Simulation summary

Compound; Symmetry; System; Functional; Remark; Calculated band gap [eV]; measured
Ir5Ni intermetallic; P4/mmm, tetragonal; on the lattice of Ir5Pt; DFT (LDA); -; 0.00; -
Bi2Ge3S6; R3m, rhombohedral; at 0.5 GPa; r²SCAN+rVV10; -; 0.00; -
C6H8N2Te2; P2_1/c, monoclinic; at 4.5 GPa; rev-vdW-DF2; -; 0.00; -
Nb2MoTe6 (niobium molybdenum telluride); C2/m, monoclinic; -0.5% biaxial strain in the (100) plane; rev-vdW-DF2; -; 0.00; -
Rb2PbBr4 (rubidium lead bromide); C2/m, monoclinic; -; DFT-r2SCAN; -; 3.28; -
SrMnO3 (strontium manganese oxide); R-3c, rhombohedral; spins alternating (0001) planes; r²SCAN+SOC; -; 0.92; SrMnO3 (4H hexagonal perovskite, P63/mmc): band gap 2.5 eV (film, UV-Vis transmission)
Ba2Pd4Sn3Bi intermetallic; P-4m2, tetragonal; -; DFT (LDA); -; 0.00; -
Bi8Te3 (bismuth telluride); R-3m, rhombohedral; -0.5% biaxial strain in the (0001) plane; mBEEF; -; 0.00; -
SrMgAg2In2 intermetallic; P-3m1, trigonal; +1% biaxial strain in the (0001) plane, other dimensions held; HSE12s; -; 0.00; -
La5InSe4 (lanthanum indium selenide); I4/m, tetragonal; +2% uniaxial strain along [110], other dimensions held; DFT-r2SCAN; -; 0.00; -
Ge5Se3Sn2Te4; Cm, monoclinic; +3% biaxial strain in the (100) plane; DFT-HSE06; -; 0.33; -
YbZnSbF; P4/nmm; on the lattice of EuZnSbF; DFT-HSE06; 4f levels left out; 0.81; -